Calculated properties

crystal & symmetry & system & observed & method & remark & result \\
\hline
WCu2S2Se2 & - & two-dimensional structure & - & HSEsol & doubtful & electron affinity 4.11 eV \\
Fe2Ti4CN & No. 164 & - & - & DFT-PBE & doubtful: it includes the strain energy of another functional's geometry & formation energy per atom -0.63 eV per atom \\
spinel Al2ZnS4 & - & - & - & DFT-PBEsol & - & G_VRH 47.40 GPa; Young's modulus E in the Hill approximation 121.6 GPa; elastic stiffness constant C11 130.9 GPa; elastic stiffness constant C12 74.30 GPa; elastic stiffness constant C44 66.92 GPa \\
rock-salt NaBr & - & under 6 GPa & NaBr (NaCl structure, Fm-3m) at ambient pressure: band gap 7.5 eV & rSCAN & - & calculated band gap 5.50 eV \\
WNi & P4/mmm & +1.6% biaxial strain in the (001) plane & - & rSCAN & - & atomic volume 13.1 Å³/atom \\
Ni3Pd & No. 166 & - & Ni0.75Pd0.25 (alloy, Fm-3m): saturation moment per atom 0.59 μB & WC & - & magnetic moment 0.58 Bohr magnetons per atom \\
Cr8Co3MnO16 & No. 115 & - & - & PBE+U & - & magnetic moment 0.36 Bohr magnetons per atom \\
Al2MnTe4 & No. 42 & -0.8% equibiaxial strain in (001) & - & DFT-PBEsol & - & magnetic moment 0.00 Bohr magnetons per atom \\
MnZnCl2Br2 & C2/m & - & - & rVV10 & - & bulk modulus 25 GPa \\
Sn6Ge3Si & No. 160 & +0.8% equibiaxial strain in (0001) & - & GFN1-xTB (tight binding) & - & E(ε) − E(0) 1.205 meV/atom; average in-plane stress (tensile positive) 0.697 GPa \\
Al3GaCdZnO8 & No. 160 & +0.75% equibiaxial strain in (0001) & - & DFT-PBEsol & without LO-TO splitting & highest phonon wavenumber at q = 0 (without LO–TO splitting) 780 cm-1 \\
halite (NaCl) & - & +2% [001] uniaxial strain & - & MS2 & - & lowest zone-center optical phonon frequency (negative if imaginary) 144.2 cm-1 \\
Be2YNbSi2 & P-3m1 & -1% biaxial strain in the (0001) plane & - & DFT (LDA) & - & N(E) within ~0.2 eV of EF 0.206 states/eV per atom \\
MoTiS4 & No. 187 & +1.5% [1-100] uniaxial strain & - & GFN1-xTB (tight binding) & doubtful: it relaxed to a cell whose proportions differ from the given one's by over 8% & E(ε) − E(0) 1.515 meV/atom; σ_uniaxial (tensile > 0) 1.735 GPa \\
Ag4TiS4 & I-42m & - & - & MACE-MPA-0 (machine-learned potential) & without LO-TO splitting & highest phonon wavenumber at q = 0 (without LO–TO splitting) 345 cm-1 \\
Sb2ClBr5 & No. 38 & - & - & DFT-PBEsol & - & calculated smallest valence-to-conduction band gap at the same k-point 2.841 eV \\